How well do first-principles methods describe SrGa2 (P6/mmm)?

Lattice constant a
- calculated, r2SCAN: 4.308 Å
- calculated, PBEsol: 4.297 Å
- calculated, PBE: 4.369 Å
- measured: 4.344 Å (AlB2 type)
- measured: 4.348 Å (Guinier powder XRD)
- measured: 4.345 Å (AlB2 type)

Lattice constant c
- calculated, PBEsol: 4.707 Å
- calculated, r2SCAN: 4.79 Å
- calculated, PBE: 4.778 Å
- measured: 4.732 Å (AlB2 type)
- measured: 4.736 Å (AlB2 type)

Melting point
- calculated, PBEsol: 1201 K
- measured: 1316 K (polycrystal, DSC in sealed Nb ampoule)